DFT results

Q: What does DFT (PBEsol) give for NaSCN [Pca21]?
A: The V/N is 17.9 Å³/atom.
As measured, NaSCN (Pnma) has a volume of 19.36 Å³/atom (diffraction).